Calculated properties

Compound & Space group & Method & Mean atomic volume [Å^3/atom] & experimental value \\
\hline
lanthanum nickel boride LaNi$_{12}$B$_{6}$ & Cmc2$_{1}$ & HSEsol & 10 & volume 10.37 Å³/atom (diffraction) \\
half-Heusler LiZnP & - & HSEsol & 15 & volume 16.08 Å³/atom (diffraction) \\
Bi$_{2}$Ge$_{3}$O$_{9}$ & P6$_{3}$/m & r2SCAN+rVV10 & 15 & volume 14.86 Å³/atom (diffraction) \\
celestine (SrSO$_{4}$) & - & vdW-DF-cx & 13 & volume 12.78 Å³/atom (diffraction) \\
NbIr & P4/mmm & r2SCAN meta-GGA & 16 & volume 15.67 Å³/atom (diffraction) \\
NaCl-type SrS & - & revPBE & 29 & volume 27.14 Å³/atom (diffraction) \\
tolbachite (CuCl2) & C2/m & r2SCAN+U+rVV10 & 21 & volume 21.92 Å³/atom (diffraction) \\
Rb$_{2}$In$_{2}$(Te$_{4}$O$_{10}$)(TeO$_{3}$)$_{2}$ & P-1 & PBE0 & 18 & volume 17.27 Å³/atom (298 K, diffraction) \\
cubic Laves phase YRh$_{2}$ & - & r2SCAN meta-GGA & 18 & volume 17.29 Å³/atom (diffraction) \\
Ba3Bi2TeO9 & P-3c1 & LAK & 17 & volume 16.41 Å³/atom (diffraction) \\
Ti-Au compound TiAu$_{2}$ & I4/mmm & OFR2 & 17 & volume 16.74 Å³/atom (diffraction) \\
Ca2AlNbO6 & P21/c & r2SCAN meta-GGA & 11 & - \\
D022 NbAl$_{3}$ & I4/mmm & DFT (PBEsol) & 16 & - \\
rhombohedral Sb & R-3m & PBE+D3 & 30 & volume 29.96 Å³/atom (4 K, diffraction) \\
rock-salt RbBr & Fm-3m & DFT (PBE) & 43 & volume 40.65 Å³/atom (diffraction) \\
gallium phosphide GaP & - & r2SCAN, at 300 K with vibrations & 20 & volume 20.24 Å³/atom (diffraction) \\